Sr<sub>2</sub>EuMgSi<sub>2</sub>O<sub>8</sub> (P2<sub>1</sub>/c, #14), temperature: 300, mass of: Eu, mass: 87.6 | Boltzmann equation in r2SCAN, with Eu's mass set to 87.6 | mean width of the phonons, as a share of their frequency, at 300 K by the Boltzmann equation in r2SCAN, with one element's mass changed 3.72 % | share of the lattice thermal conductivity that is tunnelling between modes at 300 K by the Boltzmann equation in r2SCAN, with one element's mass changed 41.78 % | share of the heat-carrying phonons' scattering that is by four-phonon collisions at 300 K by the Boltzmann equation in r2SCAN, with one element's mass changed 18.7 % | free path beyond which half of the heat is carried at 300 K by the Boltzmann equation in r2SCAN, with one element's mass changed 2.9 nm
KNbN2 (I-42d), (101) surface | DFT (r2SCAN) | surface energy 1.4 J/m²
(100) Au<sub>3</sub>AsS<sub>3</sub> surface (P-43m, #215) | r2SCAN+rVV10 (remark: may be polar) | surface energy 0.5 J/m²
ordered Sn<sub>0.75</sub>Ge<sub>0.25</sub>O (P4mm, #99) | DFT (r2SCAN) | calculated least direct gap 0.61 eV
MgNiO<sub>2</sub> (Imma, #74) | r2SCAN+U | density 5.20 g/cm³ | energy above competing phases -3 meV/atom
Y<sub>4</sub>AsS<sub>3</sub> (I4/mmm, #139) | DFT (r2SCAN) | width of the clear window above the lowest plasmon 0.14 eV | width of the hyperbolic range of photon energy 0.00 eV | chroma C* 60 | lightness L* 66 | redness a* 37 | yellowness b* 47
CaY<sub>6</sub>Bi<sub>2</sub>MgSe<sub>6</sub> (Fm-3m, #225) | r2SCAN+rVV10 | shear modulus 40 GPa | Young's modulus 101 GPa
Na<sub>5</sub>Ca<sub>2</sub>N (R-3m, #166) | r2SCAN+rVV10 | bulk modulus 15 GPa
(110) (BF<sub>3</sub>)(SOF<sub>2</sub>)(CF<sub>4</sub>)<sub>2</sub> surface (P1, #1) | r2SCAN+D4 | surface energy 0.1 J/m²
LiMgO (P-3m1, #164) | r2SCAN, from the optical spectrum | plasma energy of the free electrons 3.16 eV
La2HgO4 (P-3m1) | DFT (r2SCAN) | volume 19 Å³ per atom
terbium metaborate (P1, #1) | DFT (r2SCAN) | volume 11 Å³ per atom [measured: TbB3O6 (C2/c): volume = 9.72 Å³/atom (293 K, diffraction)]